SnO2 (space group #137) was studied in PET-OMat-S (machine-learned potential) (remark: without LO-TO splitting), where its highest-frequency Γ mode without LO–TO splitting equals 685 cm^-1. As measured, SnO2 (rutile, P42/mnm) has a highest zone-centre phonon of 779.2 cm⁻¹ (powder, Raman).
TlSrHg2 (space group Fm-3m) was studied in PBE+rVV10L, where its electronic density of states near the Fermi level (within about 0.2 eV) equals 0.545 states/eV per atom and its average Fermi velocity equals 8.397 10⁵ m/s.
Y2Ca2CAs2 (space group #187) ([0001], [1-100] shear strain component = +3%) was studied in GGA-PBEsol, where its mean distance to the closest neighbouring atom equals 2.644 angstrom, its minimum first-shell coordination distance d_min of Ca equals 2.529 angstrom and its maximum first-shell Ca–neighbour separation r_max equals 2.530 angstrom.
Within PET-OMat-S (machine-learned potential), LiZr2S4 (space group C2/m) is found to have a formation energy per atom of -1.59 eV atom⁻¹.
Within revPBE, In2GeSiO7 (space group #12) (0% unlike-species pairs, C2/m ordering) is found to have an atomic volume of 13.3 Å³/atom.
Within vdW-DF-C09, Nb2S3Se (space group #164) (20% unlike-species pairs, P-3m1 ordering) (remark: doubtful: it includes the strain energy of another functional's geometry) is found to have an energy per atom referenced to the P3m1-ordered phase with 20% unlike pairs of 0.476 meV/atom.
SnGeO4 (space group P2/c) (-3.6% biaxial strain in the (100) plane) was studied in r²SCAN, where its strain energy per atom equals 31.48 meV/atom and its mean in-plane stress (negative in compression) equals -13.91 GPa.
PtAg3 (space group Pnnm) was studied in PET-OMat-S (machine-learned potential), where its atomic volume equals 17.1 Å³/atom.
Within GGA-PBE, BiNaS2 (space group #166) is found to have a unit cell dimension a of 4.068 angstrom, a unit-cell parameter c of 20.44 angstrom, a density ρ of 5.035 g/cm³, a mean distance to the closest neighbouring atom of 2.877 angstrom and a min. NN distance for Bi of 2.853 angstrom.
Sn2SeTe (space group #8) (uniaxially strained by -0.75% along [001]) was studied in GGA-PBEsol, where its unit cell dimension a equals 13.71 angstrom, its lattice parameter b equals 6.133 angstrom, its unit-cell parameter c equals 8.580 angstrom, its density ρ equals 6.458 g/cm³, its mean distance to the closest neighbouring atom equals 2.988 angstrom and its minimum first-shell coordination distance d_min of Te equals 3.068 angstrom.
Within MACE-MPA-0 (machine-learned potential), Ge3Sn3N8 (space group #6) is found to have a formation energy per atom of 0.13 eV atom⁻¹.
Within LDA (VWN), V4CN3 (space group #65) (using the Nb4CN3 cell parameters) is found to have a net magnetic moment μ of 0.00 μB/atom.
Ge3C5 (space group #215) was studied in PET-OMat-S (machine-learned potential), where its estimated Vickers hardness (empirical correlation) equals 28.00 GPa, its polycrystalline longitudinal sound velocity equals 8.972 km/s, its polycrystalline transverse sound velocity equals 5.767 km/s and its θ_D from the mean sound velocity equals 865.2 K.
Within GGA-PBE, Cd4HgZnS6 (space group Cm) (at 2 GPa) is found to have a directionally averaged hole effective mass (harmonic mean) of 0.260 m0.
SbFeO3 (space group #161) was studied in PET-OMat-S (machine-learned potential) (remark: not the ground state), where its C44 equals 11.70 GPa, its ν (Hill average) equals 0.327, its polycrystalline longitudinal sound velocity equals 3.893 km/s, its polycrystalline transverse sound velocity equals 1.974 km/s and its θ_D from the mean sound velocity equals 275.4 K.
Within GGA-PBEsol, MgSiNSb (space group #156) (+2% uniaxial deformation along [0001], cell otherwise fixed) is found to have a lowest zone-center optical phonon frequency (negative if imaginary) of 113.9 cm^-1.
Within MACE-MPA-0 (machine-learned potential), SnTiPb2O6 (space group #25) (under 6 GPa pressure) is found to have an atomic volume of 13.0 Å³/atom.
Ti2V3Ge3 (space group #193) was studied in GGA-PBEsol, where its density ρ equals 6.639 g/cm³, its mean distance to the closest neighbouring atom equals 2.488 angstrom, its unit cell dimension a equals 7.307 angstrom, its unit-cell parameter c equals 5.046 angstrom and its average V-site bond length (15 nearest neighbors) equals 2.938 angstrom.
Within SevenNet-0 (machine-learned potential), Ge3SiO8 (space group #148) is found to have an atomic volume of 8.5 Å³/atom.
Within mBJ, Zn5Mg3O8 (space group #8) is found to have an average electron effective mass of 0.39 m0.
rhombohedral Sb was studied in r²SCAN, where its atomic volume equals 31.5 Å³/atom. Measurements on it find a volume of 30.20 Å³/atom (diffraction).
Within PET-OMat-S (machine-learned potential), NbCr2TiO8 (space group #65) (remark: without LO-TO splitting) is found to have a highest-frequency Γ mode without LO–TO splitting of 755 cm^-1.
In4SeS3 (space group #6) was studied in LDA, where its average electron effective mass equals 0.22 m0.
Within mBJ, SnMgS3 (space group #1) is found to have an average electron effective mass of 1.22 m0.
In4CdMgS8 (space group #216) (using the MgCdIn4Se8 cell parameters) was studied in GGA-PBE, where its theoretical band-gap energy equals 0.58 eV.
Within GGA-PBE, HgNaAsS3 (space group #9) is found to have an average electron effective mass of 0.61 m0.
Within GGA-PBE, AlGaYN3 (space group #4) (+2.4% uniaxial deformation along [010], cell otherwise fixed) is found to have a theoretical band-gap energy of 2.64 eV.
Ru5Hf2N7 (space group #12) was studied in r²SCAN, where its electronic density of states near the Fermi level (within about 0.4 eV) equals 0.380 states/eV per atom.
Within PET-MAD-S 1.6 (machine-learned potential), SnSi4C5 (space group #160) (remark: without LO-TO splitting) is found to have a highest-frequency Γ mode without LO–TO splitting of 930 cm^-1.
CsTlPb2F6 (space group R3) (+0.5% biaxial strain in the (0001) plane) was studied in PBE0@PBE, where its theoretical band-gap energy equals 5.31 eV.
SnMgO3 (space group #140) was studied in PET-OMat-S+D3(BJ) (machine-learned potential), where its atomic volume equals 12.0 Å³/atom.
half-Heusler NiTiSi was studied in r²SCAN, where its formation energy per atom equals -0.82 eV atom⁻¹.